Calculated properties

When monoclinic NaLiTiCrSe4 (P2) (2 + 2 superlattice) is calculated with MACE-MPA-0 (machine-learned potential), the atomic volume is 20.3 Å3/atom. When orthorhombic VWNi8 (Pmmm) (1 + 1 superlattice) is calculated with MACE-MPA-0 (machine-learned potential), the G_Hill is 83.76 GPa, the modulus of elasticity (Hill average) is 221.6 GPa, the Poisson's ratio from the Hill-averaged bulk and shear moduli is 0.323, the polycrystalline longitudinal elastic wave velocity v_l is 5.631 km/s, the isotropic aggregate V_S is 2.879 km/s and the elastic-constant Debye temperature T_D is 424.5 K. We ran HSE on orthorhombic Ba2Zn4Si3Ge (Amm2) and found that its calculated bandgap energy is 0.00 eV. We ran LDA on C15 Laves phase TaV2 and found that its formation enthalpy is -0.10 eV/atom. We ran r²SCAN on rhombohedral LiSmSe2 (R-3m) and found that its atomic volume is 24.3 Å3/atom. When hexagonal Zr2CuP2 (P63/mmc) is calculated with HSE (remark: doubtful: the average over energy may be far from the value at the Fermi level itself, and can even change the other way), the electronic DOS in a window of about ±0.4 eV centered on the Fermi energy is 0.349 states/eV per atom. When tetragonal MnMoCo2Ni4 (P4/mmm) (1 + 1 superlattice) is calculated with LDA, the magnetic moment per atom is 0.54 μB/atom. When monoclinic NbMoAs4 (P2/m) (1 + 1 superlattice) is calculated with r²SCAN, the density is 7.684 g/cc, the mean nearest-neighbor separation is 2.581 Å, the lattice parameter along the a axis is 7.784 Å, the b-axis lattice constant is 3.376 Å, the c-axis lattice parameter is 8.670 Å and the cell angle beta (conventional cell) is 112.0 deg. When cubic WCr2 (Fd-3m) is calculated with vdW-DF-cx, the electronic DOS in a window of about ±0.4 eV centered on the Fermi energy is 1.299 states/eV per atom. When orthorhombic NbSiC2 (Pmc21) is calculated with GGA-PBEsol, the formation enthalpy is 0.08 eV/atom. When orthorhombic BaEuZn4Si3Ge (Amm2) (1 + 1 superlattice) is calculated with r²SCAN (remark: doubtful), the electronic DOS in a window of about ±0.4 eV centered on the Fermi energy is 0.397 states/eV per atom. We ran MS-B86bl on orthorhombic TaSi (Pnma) and found that its formation enthalpy is -0.34 eV/atom. When tetragonal Hf4MnFeIr2 (P4/nmm) (2 + 2 superlattice) is calculated with PBEsol+DMFT, the highest long-lived on-site d-electron moment in the paramagnetic (PM) phase is 0.931 Bohr magnetons, the instantaneous d-shell moment (maximum over sites) is 1.855 Bohr magnetons and the QP mass enhancement is 1.986. Experimentally, CeO2 (Fm-3m) has a volume of 13.18 Å³/atom (298 K, diffraction). We ran r2SCANh on fluorite cerium(IV) oxide and found that its atomic volume is 13.2 Å3/atom. We ran PET-MAD-S 1.6 (machine-learned potential) on orthorhombic BeCu2SiS4 (Amm2) and found that its bulk modulus is 85 GPa. When orthorhombic MgAu3 (Pmmn) is calculated with r²SCAN, the calculated bandgap energy is 0.00 eV. When cubic Laves phase TiCr2 is calculated with r2SCAN+rVV10, the formation enthalpy is 0.07 eV/atom. We ran r2SCAN+rVV10 on tetragonal Pt2AuZn (P4/mmm) (remark: doubtful: it includes the strain energy of another functional's geometry) and found that its formation enthalpy is -0.28 eV/atom. When orthorhombic Ag2AlGaS4 (P2221) (2 + 2 superlattice) is calculated with r²SCAN, the formation enthalpy is -0.78 eV/atom. When trigonal Mg2Pt2AlGa (P-3m1) (2 + 2 superlattice) is calculated with HSE, the electronic DOS in a window of about ±0.4 eV centered on the Fermi energy is 0.262 states/eV per atom. We ran SG4 on tetragonal NbMo4 (I4/m) and found that its calculated bandgap energy is 0.00 eV. When orthorhombic Ta4ReWMnCr (Pmm2) (1 + 1 superlattice) is calculated with r²SCAN, the electronic DOS in a window of about ±0.4 eV centered on the Fermi energy is 0.570 states/eV per atom. We ran r²SCAN on orthorhombic ZrCu2Ag3 (Imm2) and found that its density is 9.284 g/cc, its mean nearest-neighbor separation is 2.673 Å, its lattice parameter along the a axis is 5.053 Å, its b-axis lattice constant is 5.334 Å, its c-axis lattice parameter is 7.193 Å and its average distance between Zr and its 16 nearest neighbours is 3.059 Å. When orthorhombic VMoGe4 (Cmmm) (1 + 1 superlattice) is calculated with LDA, the formation enthalpy is -0.24 eV/atom. When rhombohedral Y10CP (R-3m) (1 + 1 superlattice) is calculated with r2SCAN+D3(BJ)-ATM (remark: doubtful: it includes the strain energy of another functional's geometry), the formation enthalpy is -0.36 eV/atom. We ran rSCAN on orthorhombic PdCd2Cu2Au2 (Pmm2) (1 + 1 superlattice) (remark: doubtful: it includes the strain energy of another functional's geometry) and found that its formation enthalpy is -0.08 eV/atom. When hexagonal ordered AlAs0.5P0.5 (P-6m2) (1 + 1 superlattice) is calculated with LDA, the atomic volume is 16.7 Å3/atom. When GeAsSe (C2/m) is calculated with LDA, the calculated bandgap energy is 0.16 eV. When rhombohedral Ru2CoNi2Al3 (R3m) is calculated with HISS, the electronic DOS in a window of about ±0.4 eV centered on the Fermi energy is 0.288 states/eV per atom, the spin polarization ratio near the Fermi energy is -15.66 % and the largest on-site spin moment is 2.265 Bohr magnetons. We ran HSE on orthorhombic CdHgZn4Se2Te4 (C222) (1 + 1 superlattice) and found that its conduction-band effective mass is 0.07 m_e. When orthorhombic Er2B3C2 (Cmmm) is calculated with HISS, the electronic DOS in a window of about ±0.4 eV centered on the Fermi energy is 0.211 states/eV per atom, the spin polarization ratio near the Fermi energy is 6.07 % and the largest on-site spin moment is 3.009 Bohr magnetons. We ran r²SCAN on TaCoNiAl (F-43m) (1 + 1 superlattice) and found that its electronic DOS in a window of about ±0.4 eV centered on the Fermi energy is 0.850 states/eV per atom, its G_Hill is 52.16 GPa, its modulus of elasticity (Hill average) is 145.0 GPa, its Poisson's ratio from the Hill-averaged bulk and shear moduli is 0.390, its polycrystalline longitudinal elastic wave velocity v_l is 5.250 km/s and its isotropic aggregate V_S is 2.233 km/s.